Calculated properties

NaLa6Hf10Se6S20 (space group C2/m)
functional: r²SCAN
volume: 23.8 Å³ per atom

AgVO3 (space group R3m)
functional: r²SCAN+U
volume: 11.2 Å³ per atom
experiment: AgVO3 (C2/c): volume = 14.08 Å³/atom (diffraction)